Simulation summary

Q: What does optPBE-vdW give for LiCa<sub>2</sub>AgCl<sub>6</sub> (R3)?
A: The electron effective mass m* is 0.55 m0.

Task: estimate the LDA result for CS<sub>2</sub> (P4<sub>2</sub>/mnm) (at 1 gigapascals) (remark: without LO-TO splitting).
Answer: maximum zone-center phonon frequency (no LO-TO splitting) 1525 cm^-1
Experiment gives CS2 (Cmce) at ambient pressure a highest zone-centre phonon of 1530 cm⁻¹ (ATR infrared).